Simulation summary

Within r2SCAN+U, AgMo₂F₁₄ in P1̄ (remark: the magnetic order is undecided) is found to have a largest atom-resolved magnetic moment of 0.57 Bohr magnetons, a saturation magnetisation μ_0M_s of 0.05 T and an energy advantage of parallel spin alignment over the best alternative arrangement of 0.0 meV per magnetic atom.
Within PBE, boron carbide (B₁₃C₂) is found to have a ΔHf of -0.07 eV per atom.
Within r²SCAN, KOs₂O₆ in P4/mmm is found to have a mean atomic volume of 13.2 Å^3/atom. When KOs2O6 (Fd-3m) is measured, the volume is 14.25 Å³/atom (diffraction).
Ni(OH)F in Pmn2₁ was studied in PBE+U, where its magnetic moment equals 0.00 μB/atom.
Within r²SCAN, LaInGaH in P3m1 is found to have a calculated density of 6.67 g/cc, a cohesive energy per atom of 3.46 eV per atom and a density of states at the Fermi level of 0.037 per eV per atom.
tetragonal scheelite BiVO₄ was studied in r²SCAN, where its calculated density equals 7.06 g/cc, its energy relative to competing phases equals -65 meV atom⁻¹ and its cohesive energy per atom equals 5.17 eV per atom. Experiment gives BiVO4 (pucherite, Pbcn) a density of 6.69 g/cm³.
LiTaIrGa in F4̄3m was studied in PBE, where its magnetic moment equals 0.00 μB/atom.
Within r²SCAN, Eu₃Al₂P₄ in C2/c is found to have a largest atom-resolved magnetic moment of 6.82 Bohr magnetons, a saturation magnetisation μ_0M_s of 1.16 T, an absolute spin polarisation at the Fermi level of 100 % and an energy advantage of parallel spin alignment over the best alternative arrangement of 10 meV per magnetic atom.
Within r²SCAN, Zr₃Te₃S₂ in R3̄m is found to have a ΔHf of -1.36 eV per atom.
MoSI in F4̄3m was studied in r2SCAN+rVV10, where its ΔHf equals -0.74 eV per atom.
Within PBE, C15 PrNi₂ is found to have a G of 35.6 GPa and a tensile modulus of 96 GPa.
Within r2SCAN+rVV10, MgPo in F4̄3m is found to have a calculated density of 5.33 g/cc, an energy relative to competing phases of -367 meV atom⁻¹ and a cohesive energy per atom of 2.86 eV per atom. In experiments on MgPo (NiAs type, P63/mmc), the density is 6.7 g/cm³ (calculated from lattice parameters).
Within PBE0, ordered Rb₀.₂₅K₀.₇₅Cl in Im3̄m is found to have a calculated energy band gap of 6.91 eV.
Within r2SCAN+D4, AuI₂Br in P2₁/c is found to have a ΔHf of -0.10 eV per atom.
Within r2SCAN+rVV10, RuP₄ in P2₁/c is found to have a ΔHf of -0.53 eV per atom.
CsTlCl₂ in Fm3̄m was studied in HSEsol, where its mean atomic volume equals 30.4 Å^3/atom.
Within r2SCAN+rVV10, Tl2SiTeO6 in R3 is found to have a magnetic moment of 0.00 μB/atom.
Within r2SCAN+U, MgFeF₆ in P1̄ is found to have a mean atomic volume of 12.0 Å^3/atom.
AmCrB₄ in Cmmm was studied in r²SCAN, where its calculated density equals 9.25 g/cc, its cohesive energy per atom equals 5.59 eV per atom and its density of states at the Fermi level equals 0.467 per eV per atom.
Cr₂V₇O₁₀ in P1̄ was studied in r2SCAN+U, where its ΔHf equals -2.17 eV per atom.
Within DD-r2SCANH with spin-orbit coupling, CsSn2Cl5 in I4/mcm is found to have a calculated energy band gap of 4.80 eV.
Within r²SCAN, Li2NiCu2Zn in C2/m is found to have a calculated density of 5.48 g/cc, a cohesive energy per atom of 2.93 eV per atom and a density of states at the Fermi level of 0.34 per eV per atom.
Li₂MgTiO₄ in P2₁/c was studied in r²SCAN, where its mean atomic volume equals 11.5 Å^3/atom.
AlCrO₂(OH)₂ in Pmc2₁ was studied in PBE, where its calculated density equals 3.80 g/cc, its energy relative to competing phases equals 21 meV atom⁻¹ and its cohesive energy per atom equals 5.01 eV per atom.